DFT results

DFT-PBE gives MgAg₂Cd in No. 225 an average volume per atom of 18.9 Å^3/atom. Measurements on it find a volume of 18.29 Å³/atom (diffraction).

DFT-PBE predicts that CsLaRu₄P₄ in No. 123 has an average volume per atom of 20.6 Å^3/atom.

DFT-PBE gives LaInS₂ in No. 166 an average volume per atom of 29.3 Å^3/atom.

DFT-r2SCAN gives Ir₅Ga₄Sn₂ in No. 123 an average volume per atom of 16.9 Å^3/atom.